compound, symmetry, case, method, remark, result, expt.
tetragonal Nb-Co-Al compound NbCo3Al2, "P4/mmm, no. 123", 20 GPa, hybrid DFT (HSE06), -, cell volume per atom 11 Å3/atom, -
CaBe3, P63/mmc, -, DFT (PBEsol), doubtful: the cell and its end members may not have kept one structure, mixing energy relative to Be and Ca in the P63/mmc structure 239.0 meV/atom, -
orthorhombic strontium platinum oxide (Sr2PtO4), "Imma, no. 74", -, DFT-LDA, doubtful: it includes the strain energy of another functional's geometry, formation enthalpy -2.1 eV per atom, -
tetragonal lanthanum ruthenium cobalt arsenide (LaRuCoAs2), "I-4m2, no. 119", -, DFT (PBEsol), -, DOS within ~0.2 eV of E_F 0.565 states/eV per atom; isotropic shear modulus μ (Hill approximation) 52.88 GPa; E_Hill 137.8 GPa; C11 222.4 GPa; C12 95.38 GPa; C13 89.62 GPa, -
triclinic Mg-Hf-Zr-In compound Mg3Hf5ZrIn3, "P-1, no. 2", -, DFT (r2SCAN), -, formation enthalpy -0.1 eV per atom, -
monoclinic Sc-Al-Ga compound Sc4AlGa3, "Cm, no. 8", 5 GPa, hybrid DFT (HSE06), -, DOS within ~0.2 eV of E_F 0.682 states/eV per atom, -
tetragonal Mg-Pt-Cu compound Mg2PtCu, "I4/mmm, no. 139", in the unit cell of Mg2PtPd, DFT (r2SCAN), -, DOS within ~0.2 eV of E_F 0.323 states/eV per atom; average Fermi velocity 9.939 10⁵ m/s; ħω_p (directional average) 7.662 eV; in-plane Drude plasma frequency 7.568 eV; ω_p ∥ c 7.848 eV; directionally averaged resistivity–mean free path product 9.083 10⁻¹⁶ Ω m², -
Ti, P6/mmm, +0.75% uniaxial strain along [0001], SCAN, -, theoretical band gap E_g 0.0 eV, "unstrained Ti (P63/mmc): band gap = 0 eV (a metal, no gap)"
rhombohedral niobium oxide (NbO), "R-3m, no. 166", in the unit cell of VO, DFT (r2SCAN), -, DOS within ~0.2 eV of E_F 0.352 states/eV per atom; average Fermi velocity 9.276 10⁵ m/s, -
hexagonal Mg4Se3S, "P63mc, no. 186", -, DFT (r2SCAN), -, mass per unit volume 3.012 g/cm³; average distance from each atom to its closest neighbor 2.497 Å; a 8.334 Å; unit-cell parameter c 6.713 Å; average distance from Se to its 4 nearest neighbors 2.567 Å; average distance from S to its 4 nearest neighbors 2.462 Å, -
Mg3Au3Ge, R-3m, -, PET-MAD-S 1.6 (machine-learned potential), -, C44 22.97 GPa; VRH Poisson's ratio 0.357; longitudinal wave velocity of the polycrystalline aggregate 3.385 km/s; transverse elastic wave velocity in the polycrystal 1.598 km/s; elastic-constant Debye temperature T_D 199.4 K, -
orthorhombic Cs2SnBrI3, "Immm, no. 71", -, r²SCAN+D3(BJ)-ATM, -, m_h* (harmonic average over directions) 0.132 m_0, -